Calculated properties

Formula, Space group, Case, experimental value, Theory, Remark, Ionization energy [eV]
Cd3S2Se, "Imm2, #44", "(0 1 0) facet, 6.3 Å film", -, TPSS, -, 5.65
KSn2AsBr2, P-6m2, "(11-20) surface, 4.2 Å film", -, PBEsol, -, 4.50
ordered Hf0.5Zr0.5SSe, "Cm, #8", "2D sheet, 2 layers", -, HSE06@PBE, doubtful, 6.18
CuPt-ordered InSb0.5As0.5, -, "(11-20) facet, 8.9 Å film", -, LDA, -, 4.92
ordered GaTe0.5Se0.5, "P-3m1, #164", "2D sheet, 2 layers", -, HSE06@PBE, -, 5.33
GeSb2S2Te2, "R3m, #160", "2D sheet, 1 layer", -, LDA, doubtful, 4.63
CuPt-type In0.5Al0.5P, -, "(11-20) facet, 6.0 Å film", -, PBEsol, -, 5.49
Al2NP, "R3m, #160", "(11-20) facet, 10.3 Å film", -, r²SCAN, -, 5.08
InNbP2Br2, -, sheet, -, PBE, doubtful, 5.96
Cd3SSeTe, "Cm, #8", "(0 1 0) facet, 6.6 Å film", -, PBE, -, 5.59
ordered CrSiTe2.5S0.5, -, 2D sheet, -, rSCAN, doubtful, 5.46
β-GaS, -, "2D sheet, 4 layers", GaS (P63/mmc): ionisation energy 6.5 eV (ultraviolet photoemission in ultrahigh vacuum), revPBE+D3, -, 5.50
MgZn2O3, Imm2, "(010) surface, 9.7 Å film", -, PBE, -, 6.16
CaCdZnSb2, "P3m1, #156", "(11-20) facet, 6.8 Å film", -, PBEsol, -, 4.08
PbZnS2, "Cm, #8", "(0 1 0) facet, 3.8 Å film", -, RPBE, "doubtful: the cells may differ in a second way, such as a distortion that only some of them made, so their differences needn't come from the stated change", 5.40
β-SiC, -, "(1 1 0) facet, 15.5 Å film, hydrogen-capped", -, HSE06@PBE, -, 5.65